{"compound": "Al1 Sr2 Zn3", "space_group": "P-6m2", "system": "under biaxial strain of +2% in the (11-20) plane", "method": "DFT-PBEsol", "V/N [Å^3/atom]": 25}
{"compound": "Mo2GaC MAX phase", "space_group": "P63/mmc", "system": "ε_[0001] = -1.6%, uniaxial", "method": "DFT-PBEsol", "V/N [Å^3/atom]": 13}
{"compound": "chalcopyrite CdGeAs2", "system": "P = 0.5 GPa", "method": "MACE-MPA-0 (machine-learned potential)", "V/N [Å^3/atom]": 26}
{"compound": "LiAgAl2Sn2Se8", "space_group": "Imm2", "method": "PET-OMAD-S (machine-learned potential)", "V/N [Å^3/atom]": 23}
{"compound": "Cu1 Ni2 Pt12", "space_group": "I4/m", "method": "SevenNet-0 (machine-learned potential)", "V/N [Å^3/atom]": 15}
{"compound": "Ag2 Al3 Cu1 Mo2", "space_group": "P4mm", "method": "PET-OMat-S (machine-learned potential)", "V/N [Å^3/atom]": 16}
{"compound": "Ba4 Co1", "space_group": "Pm-3m", "method": "MACE-MPA-0 (machine-learned potential)", "V/N [Å^3/atom]": 51}
{"compound": "In1 Nb6 Ti1", "space_group": "Amm2", "system": "P = 3 GPa", "method": "DFT-PBEsol", "V/N [Å^3/atom]": 17}
{"compound": "HgF", "space_group": "F-43m", "method": "r2SCAN+D3(BJ)", "V/N [Å^3/atom]": 21, "experiment": "HgF (I4/mmm): volume 18.25 Å³/atom (diffraction)"}
{"compound": "Al5 W1", "space_group": "R32", "system": "under biaxial strain of +1% in the (10-10) plane", "method": "EAM (force field)", "V/N [Å^3/atom]": 17}
{"compound": "Al1 Ni1 Ru6", "space_group": "P4/mmm", "method": "MACE-MPA-0 (machine-learned potential)", "V/N [Å^3/atom]": 14}
{"compound": "Nb1 Ta2 W5", "space_group": "Fmm2", "method": "SOGGA", "V/N [Å^3/atom]": 16}
{"compound": "Co1 Cu2", "space_group": "P21/m", "method": "EAM (force field)", "remark": "not the ground state", "V/N [Å^3/atom]": 12}
{"compound": "Hf2 S6 V1", "space_group": "R-3", "system": "under biaxial strain of -3% in the (0001) plane", "method": "rev-vdW-DF2", "V/N [Å^3/atom]": 19}
{"compound": "F1 K3 O4 W1", "space_group": "P-43m", "method": "hybrid DFT (HSE06)", "V/N [Å^3/atom]": 21}
{"compound": "O8 Si1 Zr3", "space_group": "P-4m2", "method": "DFT-PBEsol", "V/N [Å^3/atom]": 11}